Simulation summary

Crystal  Symmetry  Case  Theory  Remark  Result  experimental value
CsLiGeF6  P312  +1.5% biaxial strain in the (0001) plane  PBEsol  -  mean atomic volume 17.1 Å³/atom  -
hafnium niobium titanium nitride HfNbTi2N4  Cmmm  -  HSE06  -  theoretical band gap 0.00 eV  -
ordered In0.25Ga0.25Al0.5Sb0.25As0.75  Cm  -  PBEsol  -  bulk modulus K 62 GPa  -
magnesium lanthanum hafnium oxide MgLa2HfO6  R3  -  PBEsol  -  mean atomic volume 12.9 Å³/atom  -
CdHgSe2  Cm  +0.75% biaxial strain in the (001) plane  PBEsol  without LO-TO splitting  highest optical phonon frequency at Γ 180 1/cm  -
Y2ZnSb  Amm2  -  PET-OMAD-S (machine-learned potential)  -  mean atomic volume 24.6 Å³/atom  -
InGaAlBAsN3  P1  -  PBEsol  -  theoretical band gap 0.44 eV  -
Ca2HgNSb  P4/mmm  -  SCAN  -  mean atomic volume 21.8 Å³/atom  -
ordered Mg0.4Cd0.6Te  I-4m2  -  HSE06  -  theoretical band gap 2.14 eV  Mg0.4Cd0.6Te (alloy, F-43m): band gap = 2.35 eV (film, 5 K)
CuGePAs  R3m  -  PBEsol  -  ΘD (elastic) 298.8 K  -
VTl2F4  I4/mmm  -  HSE06  without LO-TO splitting  highest optical phonon frequency at Γ 431 1/cm  -
ordered La3Zn2Al0.5In0.5  I4/mmm  -  SevenNet-l3i5 (machine-learned potential)  -  formation enthalpy -0.37 eV atom⁻¹  -
intermetallic Sc2Ru3Sn  Cmmm  -  OFR2  -  mean atomic volume 16.1 Å³/atom  -
K2HOCl  P21/m  -  LDA  doubtful: it includes the strain energy of another functional's geometry  formation enthalpy -1.77 eV atom⁻¹  -
BaAgAuSiSe4  C2  -  PBEsol  -  formation enthalpy -0.74 eV atom⁻¹  -
Hf4GaAlN2  P-6m2  -  r2SCAN  -  mean atomic volume 15.5 Å³/atom  -